Sb3Se2 [R-3m, rhombohedral] (-3.6% biaxial strain in the (0001) plane, other dimensions held) was studied in hybrid DFT (HSE06), where its density of states within about 0.2 eV of the Fermi level equals 0.496 states/eV per atom, its energy relative to the unstrained cell equals 25.19 meV/atom and its mean in-plane stress, positive in tension equals -4.472 GPa. Within SevenNet-0 (machine-learned potential), YCd2PO6 [R-3] is found to have an energy of formation of -2.0 eV/atom. Within DD-PBE0, RbK2ScCl6 [R-3] (+1.5% uniaxial strain along [11-20], other dimensions held) is found to have a calculated band gap of 8.2 eV. LaPdGa [P-6m2, hexagonal] was studied in BEEF-vdW, where its energy of formation equals -0.8 eV/atom. Within PET-OMat-S (machine-learned potential), CdZn4Se2Te3 [R3m, rhombohedral] is found to have a bulk modulus of 44 GPa. Within SCAN+rVV10, GdScO2 [R-3m, rhombohedral] (at 4 GPa) is found to have a volume of 17 Å³/atom. CuGaW2O6 [R3, rhombohedral] (+1.6% biaxial strain in the (0001) plane, other dimensions held) was studied in MS0, where its density of states within about 0.2 eV of the Fermi level equals 0.533 states/eV per atom. Within PET-OMat-S (machine-learned potential), IrSi2 [Pnnm, orthorhombic] is found to have an energy of formation of -0.4 eV/atom. Within r²SCAN+D3(BJ), La3In2Ga [P-3m1, trigonal] is found to have a density of states within about 0.2 eV of the Fermi level of 0.482 states/eV per atom. Within DFT (PBEsol), InGa3As3Sb [P3m1, trigonal] is found to have a bulk modulus of 59 GPa. Within DFT (PBEsol), RbMg4Bi3 [P4/mmm] is found to have an energy of formation of -0.4 eV/atom. Within DD-r²SCANH, Ba2YK5S6 [C2/m, monoclinic] is found to have a calculated smallest direct gap of 3.202 eV. SrZn5 [F-43m, cubic] was studied in mBEEF, where its volume equals 19 Å³/atom. Experimentally, SrZn5 (Pnma) has a volume of 19.59 Å³/atom (diffraction). Within r²SCAN+D3(BJ), Na2WO2F4 [C2/m, monoclinic] is found to have an energy of formation of -2.6 eV/atom. Within DFT (LDA), zinc-blende ZnSe [F-43m, cubic] (remark: doubtful) is found to have a static permittivity of 10. Experiment gives it a static permittivity of 9.1 (unclamped). Within r²SCAN+D3(BJ), SnPt3Te8 [C2/m, monoclinic] is found to have a density of states within about 0.4 eV of the Fermi level of 0.329 states/eV per atom. Within DFT (PBEsol), K2HgTe2 [I4/mmm, tetragonal] is found to have a calculated band gap of 1.3 eV. Within hybrid DFT (HSE06), Cd3PbSn2Se4Te2 [C2, monoclinic] is found to have an energy of formation of -0.5 eV/atom. In2Al2P3N [Pmm2, orthorhombic] was studied in DFT (r2SCAN), where its energy of formation equals -0.5 eV/atom. Within DFT (PBEsol), Rb2MgI2Cl2 [I4/mmm, tetragonal] is found to have a hole mass (harmonic mean over directions) of 0.958 m_e, a shear modulus (Hill average) of 6.42 GPa, a Young's modulus (Hill average) of 16.88 GPa, an elastic constant C11 of 27.27 GPa, an elastic constant C12 of 3.39 GPa and an elastic constant C13 of 10.68 GPa. Y2AuGe [Amm2, orthorhombic] was studied in DFT (r2SCAN), where its lattice constant a equals 4.272 Å, its lattice constant b equals 4.092 Å, its lattice constant c equals 10.87 Å, its density equals 7.819 g/cm³ and its mean distance to the nearest neighbour equals 2.915 Å. Within Stillinger-Weber (force field), HgZn4STe4 [R3m, rhombohedral] is found to have a lowest optical phonon at the zone centre (negative if imaginary) of 30.44 cm⁻¹. Within MS2, ZrTi2Ni3Si3 [P3m1] is found to have a calculated band gap of 0.8 eV. AlP (aluminum monophosphide) [P4_2/mnm, tetragonal] was studied in hybrid DFT (HSE06), where its calculated band gap equals 2.5 eV. When AlP (F-43m) is measured, the band gap is 2.45 eV (300 K, indirect absorption edge). Within DFT (r2SCAN), TaPO5 [P4/nmm, tetragonal] (at 5 GPa) is found to have a change in volume of -3.048 %. LiAgZnBr4 [I-4, tetragonal] was studied in SevenNet-l3i5 (machine-learned potential), where its elastic constant C44 equals 5.19 GPa, its highest zone-centre vibration of the computed cell equals 281.3 cm⁻¹, its energy of mixing from Ag2ZnBr4 and Li2ZnBr4 in the I-4 structure equals 0.489 meV/atom, its Poisson's ratio (Hill average) equals 0.336, its longitudinal speed of sound in a polycrystal equals 2.101 km/s and its transverse speed of sound in a polycrystal equals 1.044 km/s. YWN3 [P2_1/m, monoclinic] was studied in WC (remark: doubtful: it includes the strain energy of another functional's geometry), where its energy of formation equals -1.3 eV/atom. Within hybrid DFT (HSE06), Ti2VAu [P4/mmm, tetragonal] (remark: doubtful: the average over energy may be far from the value at the Fermi level itself, and can even change the other way) is found to have a density of states within about 0.2 eV of the Fermi level of 0.814 states/eV per atom. Within DFT (PBEsol), Sr3S2Te [P-3m1] is found to have a hole mass (harmonic mean over directions) of 0.482 m_e, a shear modulus (Hill average) of 29.52 GPa, a Young's modulus (Hill average) of 73.02 GPa, an elastic constant C11 of 82.66 GPa and an elastic constant C12 of 24.19 GPa. BeHg3TeS3 [R3m, rhombohedral] (-2.4% uniaxial strain along [1-100], other dimensions held) was studied in hybrid DFT (HSE06), where its mean distance to the nearest neighbour equals 2.295 Å, its shortest distance from Hg to its first shell of neighbours equals 2.476 Å and its longest distance from Hg to its first shell of neighbours equals 2.731 Å. Within hybrid DFT (HSE06), TaAg2Cu3 [P4mm] (at 16 GPa) is found to have a density of states within about 0.2 eV of the Fermi level of 0.415 states/eV per atom. Na2PtF6 (sodium hexafluoroplatinate(IV)) [Fm-3m, cubic] was studied in PET-MAD-S 1.6 (machine-learned potential) (remark: without LO-TO splitting), where its top optical phonon equals 611 cm-1.